Simulation summary

| Compound | Space group | Case | Method | Remark | Result | experimental value |
|---|---|---|---|---|---|---|
| Ni2SnO4 | Fd-3m | - | PBEsol | - | net moment 0.6 μB/atom | - |
| tetragonal ScPt2Si2 | P4/nmm | Ti replacing Sc, substituted fraction x = 1/8 | r²SCAN | - | substitution energy 1.3 eV | - |
| HfCo6Ge4Si2 | P312 | Ga substituting for Ge (site 1 of 3), 1 in 12 | LDA | doubtful: the cells may differ in a second way, such as a distortion that only some of them made, so their differences needn't come from the stated change | density of states within about 0.4 eV of the Fermi level 0.631 states/eV per atom | - |
| trigonal ordered Mg0.25Cd0.75Se0.75Te0.25(11-20) surface | P3m1 | slab thickness = 8.7 Å | HSE06 | - | surface energy 0.3 J/m2 | - |
| B2 TiRu | - | - | BLYP | doubtful: it includes the strain energy of another functional's geometry | energy of formation -0.7 eV/atom | formation enthalpy = -154 kJ/mol (by calorimetry) |
| B2 CoFe | Pm-3m | neutral Co vacancy, 32-atom cell | WC | - | density of states within about 0.4 eV of the Fermi level 0.820 states/eV per atom; spin polarisation near the Fermi level -62.21 %; net spin moment of the cell 70.49 μB; largest spin moment on one atom 2.842 μB | - |
| monoclinic Sc5NO5 | C2/m | - | PBEsol | - | density of states within about 0.4 eV of the Fermi level 0.236 states/eV per atom; shear modulus (Hill average) 116.2 GPa; Young's modulus (Hill average) 287.0 GPa; Poisson's ratio (Hill average) 0.234; longitudinal speed of sound in a polycrystal 8.908 km/s; transverse speed of sound in a polycrystal 5.246 km/s | - |
| TiMo2AlC2 | P63/mmc | Re substituting for Mo, 1 in 16 | SOGGA | doubtful: it includes the strain energy of another functional's geometry | substitution energy 0.5 eV | - |
| monoclinic NbW4(110) surface | C2/m | slab thickness = 8.5 Å | r2SCAN+SOC | - | surface energy 3.7 J/m2 | - |
| rock-salt indium arsenide | Fm-3m | Ru replacing In, substituted fraction x = 1/16 | HSE06 | doubtful: it includes the strain energy of another functional's geometry | substitution energy 0.1 eV | - |
| trigonal HfZr2SnSe8 | P-3m1 | Nb replacing Hf, substituted fraction x = 1/4 | optB88-vdW | doubtful | net spin moment of the cell 1 μB | - |
| germanium monoxide | - | Al replacing Ge in a sheet, with 12.5% aluminum | HSE06 | doubtful | electron affinity 3.0 eV | - |